Simulation summary

| formula | space group | case | experimental value | theory | result |
|---|---|---|---|---|---|
| Pt3Se4Te2 | C2/m, #12 | (100) facet, 6.7-Å-thick slab | - | PBE | electron work function 5.33 eV |
| PtPdRu2Ni2Si3 | Amm2 | - | - | MACE-MPA-0 (machine-learned potential) | transverse elastic wave velocity in the polycrystal 2.700 km/s; θD from the mean sound velocity 384.6 K |
| NaCl-type YS | - | (001) facet, 5.5-Å-thick slab | - | PBEsol | electron work function 2.73 eV |
| rutile VO2 | P42/mnm, #136 | (100) facet, 9.1-Å-thick slab | - | PBEsol | surface energy γ 0.71 J m⁻² |
| Ti3SeS2 | Cm, #8 | (010) facet, 9.8-Å-thick slab | - | PBEsol | surface energy γ 1.79 J m⁻² |
| ZnLaSbO | P4/nmm, #129 | - | - | r2SCAN | theoretical largest gap near EF 0.232 eV; theoretical E_LUMO − E_HOMO 0.232 eV |
| Pd | - | (311) film, about 10 Å thick | - | LDA | electronic DOS in a window of about ±0.2 eV centered on the Fermi energy 2.148 states/eV per atom |
| PdNiGe2 | Pmn21 | (100) surface, 7.1 Å film | - | LDA | theoretical band-gap energy 0.00 eV |
| Pd-Ga compound Pd2Ga | Pnma, #62 | (001) facet, 7.8-Å-thick slab | - | PBEsol | average nearest-neighbor distance 2.514 Å; film thickness t from the outermost nuclear positions 6.431 Å; smallest interatomic separation 2.442 Å |
| zinc germanide Zn3Ge | I4/mmm, #139 | - | - | PET-OMat-S (machine-learned potential) | enthalpy of formation 0.12 eV/atom |
| gallium aluminum nitride Ga5AlN6 | R3, #146 | As_{N} center (site 2 of 4), on 1 of 24 sublattice sites | - | r2SCAN | a 5.553 Å; lattice constant c 15.66 Å; average distance from the impurity site to the 4 nearest atoms 2.261 Å; volumetric strain based on volume per atom 3.185 % |
| rock-salt TiN | Fm-3m | neutral N vacancy, 32-atom cell, Ti-rich | - | SevenNet-0 (machine-learned potential) | defect formation enthalpy ΔHf -0.90 eV |
| lanthanum silver oxide LaAgO2 | R-3m, #166 | (11-20) facet, 3.8-Å-thick slab | - | PBE | surface energy γ 0.55 J m⁻² |
| Cs2TiCl6 | Fm-3m | - | Cs2TiCl6 (Fm-3m): optical gap 2.54 eV (film, optical absorption onset) | PBEsol | theoretical band-gap energy 2.23 eV |
| AlInNSb | P3m1, #156 | (11-20) facet, 3.9-Å-thick slab | - | r2SCAN | E_vac − E_CBM 3.45 eV |
| FeSi-type RuSi | P213, #198 | Sb_{Si} center, on 1 of 16 sublattice sites | - | PET-OMAD-S (machine-learned potential) | substitution energy E_sub 2.04 eV |